First-principles data

Within a Pourbaix diagram (r2SCAN+U, with tabulated energies of ions and oxides), MnMo₂O₄ (space group Fd3̄m) (pH: 7) is found to have a driving force to decompose in water at pH 7 and 1.23 V of 0.99 eV per atom, a share of its atoms other than O and H that dissolve or leave as gas at pH 7 and 1.23 V of 67 % and a volume of the solids with oxygen that it turns into at pH 7 and 1.23 V, over its own of 0.3.

Within a Pourbaix diagram (r2SCAN, with tabulated energies of ions and oxides), KBe₄SbO₇ (space group P6₃mc) (pH: 7) is found to have a driving force to decompose in water at pH 7 and 1.23 V of 0.02 eV per atom, a share of its atoms other than O and H that dissolve or leave as gas at pH 7 and 1.23 V of 33 % and a volume of the solids with oxygen that it turns into at pH 7 and 1.23 V, over its own of 0.5.

diiron trioxide (space group C2) (pH: 7) was studied in a Pourbaix diagram (r2SCAN, with tabulated energies of ions and oxides), where its driving force to decompose in water at pH 7 and 1.23 V equals 0.00 eV per atom, its share of its atoms other than O and H that dissolve or leave as gas at pH 7 and 1.23 V equals 0.0 % and its volume of the solids with oxygen that it turns into at pH 7 and 1.23 V, over its own equals 0.0.

MnPtO4 (space group I41md) (pH: 7) was studied in a Pourbaix diagram (r2SCAN+U, with tabulated energies of ions and oxides), where its driving force to decompose in water at pH 7 and 1.23 V equals 0.02 eV per atom, its share of its atoms other than O and H that dissolve or leave as gas at pH 7 and 1.23 V equals 0.0 % and its volume of the solids with oxygen that it turns into at pH 7 and 1.23 V, over its own equals 1.0.

Within a Pourbaix diagram (r2SCAN+U, with tabulated energies of ions and oxides), Li₂NiAlO₄ (space group P1̄) (pH: 7) is found to have a driving force to decompose in water at pH 7 and 1.23 V of 0.20 eV per atom, a share of its atoms other than O and H that dissolve or leave as gas at pH 7 and 1.23 V of 75 % and a volume of the solids with oxygen that it turns into at pH 7 and 1.23 V, over its own of 0.7.

monoclinic HfO2 (space group P21/c) (pH: 7) was studied in a Pourbaix diagram (r2SCAN, with tabulated energies of ions and oxides), where its driving force to decompose in water at pH 7 and 1.23 V equals 0.00 eV per atom, its share of its atoms other than O and H that dissolve or leave as gas at pH 7 and 1.23 V equals 0.0 % and its volume of the solids with oxygen that it turns into at pH 7 and 1.23 V, over its own equals 0.0.

ThCuPO (space group P4/nmm) (pH: 7) was studied in a Pourbaix diagram (r2SCAN, with tabulated energies of ions and oxides), where its driving force to decompose in water at pH 7 and 1.23 V equals 3.43 eV per atom, its share of its atoms other than O and H that dissolve or leave as gas at pH 7 and 1.23 V equals 33 % and its volume of the solids with oxygen that it turns into at pH 7 and 1.23 V, over its own equals 1.0.

layered LiFeO2 (space group R-3m) (pH: 7) was studied in a Pourbaix diagram (r2SCAN+U, with tabulated energies of ions and oxides), where its driving force to decompose in water at pH 7 and 1.23 V equals 0.23 eV per atom, its share of its atoms other than O and H that dissolve or leave as gas at pH 7 and 1.23 V equals 50 % and its volume of the solids with oxygen that it turns into at pH 7 and 1.23 V, over its own equals 0.7.